First-principles data

Q: What does HSE06 hybrid DFT give for FePdSb in P4/nmm, No. 129 (spins up-down-up-down)?
A: The average DOS within approximately ±0.4 eV of the Fermi level is 0.326 states/eV per atom and the largest atomic spin magnetic moment is 3.222 μB.

Q: What does PET-OMat-S (machine-learned potential) give for TiFe₄In in F4̄3m, No. 216?
A: The volume is 13.5 Å³ per atom.

Task: estimate the DFT-LDA result for KSbN2 in Fd-3m.
Answer: volume 21.9 Å³ per atom

Q: What does HSE06 hybrid DFT give for coesite (SiO2) in C2/c (+1.6% biaxial strain in the (010) plane, other dimensions held)?
A: The mean nearest-neighbor separation is 1.619 Å, the shortest Si–X distance (X in the first shell) is 1.614 Å and the longest Si–neighbour distance in the first coordination sphere is 1.628 Å.

Task: estimate the BEEF-vdW result for Al₄As₃Sb in P4̄m2, No. 115.
Answer: hole effective mass (harmonic mean over directions) 0.223 mₑ

Q: What does r2SCAN+rVV10 give for PbFBr in C2/m, No. 12?
A: The electron effective mass is 0.58 mₑ.

Q: What does DFT (PBEsol) give for Ta7Au6 in R-3m?
A: The volume is 17.4 Å³ per atom.

Task: estimate the r2SCAN meta-GGA result for Hf₃Nb₃Ge₂Si in P6̄2m, No. 189 (on the lattice of Ti3Nb3Ge2Si).
Answer: average DOS within approximately ±0.2 eV of the Fermi level 0.410 states/eV per atom

Experimentally, Te (P3121) has a volume of 33.94 Å³/atom (diffraction).
Task: estimate the DFT (PBEsol) result for Te in P3121 (remark: doubtful: it relaxed to a cell whose proportions differ from the given one's by over 8%).
Answer: volume 31.7 Å³ per atom

Task: estimate the GW (G0W0@PBEsol) result for CaGa₂ in P6/mmm, No. 191.
Answer: average DOS within approximately ±0.2 eV of the Fermi level 0.382 states/eV per atom and average Fermi velocity 7.577 10⁵ m/s

Task: estimate the r2SCAN meta-GGA result for ScCdGa in P6̄m2, No. 187.
Answer: ΔH_f -0.42 eV per atom

In the lab, CrPO4 (Cmcm) shows an ordered moment of 2.55 μB (for Cr, give or take 0.1, at 5 K, by neutron diffraction, on a powder).
Task: estimate the mBJ result for β-CrPO4 in Cmcm (spins ferromagnetic).
Answer: largest atomic spin magnetic moment 2.755 μB

Q: What does WC give for CoNiP in P4/nmm (+1.5% biaxial strain in the (100) plane) (remark: doubtful: the average over energy may be far from the value at the Fermi level itself, and can even change the other way)?
A: The average DOS within approximately ±0.2 eV of the Fermi level is 0.235 states/eV per atom.

Q: What does DFT-LDA give for dilithium cyanamide in I4/mmm, No. 139 (+0.5% biaxial strain in the (001) plane)?
A: The electron effective mass is 0.70 mₑ.

Q: What does DFT (PBEsol) give for PtCuF₄ in C2/m, No. 12 (on the lattice of PtAgF4)?
A: The spin polarisation near the Fermi level is -62.53 % and the largest atomic spin magnetic moment is 0.445 μB.

Q: What does HSE06 hybrid DFT give for CaAuBi in P6₃mc, No. 186 (+3% biaxial strain in the (0001) plane)?
A: The average DOS within approximately ±0.2 eV of the Fermi level is 0.052 states/eV per atom.

Q: What does DFT-LDA give for SnP₂O₆F₂ in P3̄, No. 147?
A: The calculated E_g is 4.44 eV.

Q: What does r2SCAN meta-GGA give for Co₅Al₄ in I4/mmm, No. 139?
A: The net spin moment is 0.81 μB per atom.

Task: estimate the WC result for CdSe in P63/mmc.
Answer: average DOS within approximately ±0.2 eV of the Fermi level 0.060 states/eV per atom

Task: estimate the DFT (PBEsol) result for ScPb₂TaO₆ in I4/m, No. 87 (at 6 GPa).
Answer: calculated smallest direct gap 2.267 eV

Q: What does WC give for ReNiSn in F4̄3m, No. 216?
A: The calculated E_g is 0.00 eV.

Task: estimate the r2SCAN meta-GGA result for AgSbSe in Pnma, No. 62.
Answer: volume 29.5 Å³ per atom

Task: estimate the DFT (PBEsol) result for HgPb₄S₃Se₂ in I4/mmm, No. 139.
Answer: incompressibility 48 GPa

Q: What does DFT-LDA give for NbI5 in P-1 (at 6 GPa) (remark: doubtful: the gap is so narrow that the bands may be inverted)?
A: The electron effective mass is 1.27 mₑ.

Q: What does DFT (PBEsol) give for Ta₂Co₃NiSi₄ in C222, No. 21?
A: The longitudinal acoustic velocity (polycrystalline average) is 6.209 km/s, the speed of sound (shear waves, polycrystal) is 3.292 km/s and the Debye temperature Θ_D from the average sound velocity is 472.7 K.

Task: estimate the HSE06 hybrid DFT result for BaSrHgPb in F4̄3m, No. 216.
Answer: calculated smallest direct gap 0.667 eV

Task: estimate the PBEsol+DMFT result for PtFeNi₄ in Pmmm, No. 47.
Answer: largest paramagnetic-state d-shell local moment at long times 2.517 μB and maximum instantaneous local moment of a d shell 2.760 μB

Task: estimate the DFT-LDA result for PdRu₅Ge₃ in Amm2, No. 38 (on the lattice of PdPt5Ge3).
Answer: net spin moment 0.00 μB per atom

Q: What does vdW-DF3-opt1 give for Bi₂ScS₄Cl in C2/m, No. 12?
A: The volume is 22.5 Å³ per atom.

Task: estimate the r2SCAN meta-GGA result for MgTi₃Fe₄ in R3̄m, No. 166 (remark: doubtful).
Answer: stiffness matrix element C13 52.22 GPa, stiffness matrix element C33 201.0 GPa, stiffness matrix element C44 55.76 GPa, largest atomic spin magnetic moment 2.415 μB, Poisson's ratio (Voigt–Reuss–Hill average) 0.255 and longitudinal acoustic velocity (polycrystalline average) 5.701 km/s

Task: estimate the DFT (PBEsol) result for Ni₃Mn₃Ga₂ in Pmmm, No. 47 (on the lattice of Ni3Zn3Ga2).
Answer: calculated E_g 0.00 eV

Task: estimate the HSE06 hybrid DFT result for ZnCdHg₃S₂Te₃ in Pm, No. 6 (-1% biaxial strain in the (001) plane).
Answer: calculated E_g 0.00 eV